DFT results

Li3NbO4 in Pmn21 / SevenNet-l3i5 (machine-learned potential) / V/N 11.8 Å^3/atom [observed: Li3NbO4 (C2/m): volume = 9.39 Å³/atom (20 K, diffraction)]
ZrS₂Br₂, isolated sheet / WC / electron affinity χ 4.58 eV
ordered AgCl₀.₅Br₀.₅(100) surface in Fmm2, 11.2 Å thick layer / DFT (PBEsol) / ionization potential 6.09 eV
AgCu₅ in P4/mmm / HISS / theoretical band-gap energy 0.00 eV
NbMoS₄ in Cm, isolated sheet, layer number N = 1 / r2SCAN+D3(BJ) / workfunction 6.16 eV
Li2HfCl6 in R-3, sheet, 1 layer / rVV10 / electron affinity χ 4.04 eV
alpha-NiMoO₄ in C2/m / vdW-DF-cx (remark: doubtful: it includes the strain energy of another functional's geometry) / formation energy from the elements -1.75 eV/atom [observed: formation enthalpy = -251.3 kcal/mol, or -1.816 eV/atom (298 K)]
SrAgCrTe₃(010) surface in P2₁/m, 8.4 Å thick layer / DFT (r2SCAN) / electron affinity χ 4.51 eV
ZrW₄Mo₅(101) surface in P4/mmm, 9.3 Å thick layer / rev-vdW-DF2 (remark: doubtful: it includes the strain energy of another functional's geometry) / E_surf 3.58 J/m²
cinnabar-type HgSe in P3₂21 / GW (G0W0@r2SCAN) / theoretical largest spacing between adjacent energy levels near the Fermi level 1.583 eV / theoretical gap between the highest occupied and lowest unoccupied levels 1.583 eV [observed: HgSe (F-43m): band gap = 0.0 eV (zero-gap material)]
Sr₂CN₂ClBr in Cm, gallium dopant on a carbon site, doped with 12.5% gallium / hybrid DFT (HSE06) / theoretical largest spacing between adjacent energy levels near the Fermi level 2.970 eV / theoretical gap between the highest occupied and lowest unoccupied levels 1.755 eV / total spin magnetic moment of the cell 1 μ_B / highest spin magnetic moment among all atomic sites 0.607 μ_B
SrCa₂V₂O₈ in C2/m / PBEsol+U / theoretical band-gap energy 3.74 eV
Hf₂MoSi₂(100) surface in P4/mbm, 13.2 Å thick layer / DFT (PBEsol) / electronic density of states near the Fermi level (within about 0.2 eV) 0.657 states/eV per atom
LaY2In in I-4m2, (100) surface, 9.5 Å film / DFT (r2SCAN) / E_surf 0.89 J/m²
MnPd₃PtZn₃ in Pmmm / r2SCAN+rVV10 / theoretical band-gap energy 0.00 eV
RbCaVCl₆ in P312, neutral calcium self-interstitial, supercell size: 27 atoms / DFT (r2SCAN) / total spin magnetic moment of the cell 8 μ_B / highest spin magnetic moment among all atomic sites 2.403 μ_B
CrPO₅ in Cc, neutral phosphorus vacancy, supercell size: 28 atoms / r2SCAN+rVV10 / total spin magnetic moment of the cell 1 μ_B / highest spin magnetic moment among all atomic sites 0.354 μ_B
HfPtTe₄ in P3̄m1, neutral hafnium-on-tellurium antisite defect (next to 3 Hf), supercell size: 24 atoms / hybrid DFT (HSE06) / electronic density of states near the Fermi level (within about 0.4 eV) 0.356 states/eV per atom
La₃NiAl₅ in P31m, tin dopant on an aluminum site (9-fold site), 1 in every 15 substituted / SevenNet-l3i5 (machine-learned potential) / ΔE_sub -0.55 eV
Sc₃NiCu₂ in Cmmm, neutral scandium-on-nickel antisite defect, 24-atom cell, chemical potentials of the pure elements / DFT (PBEsol) / defect formation enthalpy ΔHf 2.16 eV
ordered Ta₀.₈Nb₀.₂Mo in P4/mmm / hybrid DFT (HSE06) / electronic density of states near the Fermi level (within about 0.2 eV) 0.614 states/eV per atom
CaZnSn in Cmcm / optB88-vdW / theoretical band-gap energy 0.00 eV
GeSiN₂O in Pc, selenium dopant on an oxygen site (next to 1 Ge and 1 Si), 1 in every 8 substituted / DFT (PBEsol) (remark: doubtful: the cell isn't fully relaxed) / ΔE_sub 4.74 eV
BaAuIn₂Ge(100) surface in I4mm, 4.7 Å thick layer / hybrid DFT (HSE06) / workfunction 3.62 eV